First-principles data

Experimentally, SrI2 (Pbca) has a volume of 41.18 Å³/atom (diffraction).
Task: estimate the r²SCAN+D3(BJ) result for SrI$_{2}$ (space group R$\bar{3}$m).
Answer: V/N 45.9 Å³ per atom

Task: estimate the HSE12s result for MgInGa$_{4}$Se$_{8}$ (space group F$\bar{4}$3m).
Answer: V/N 23.3 Å³ per atom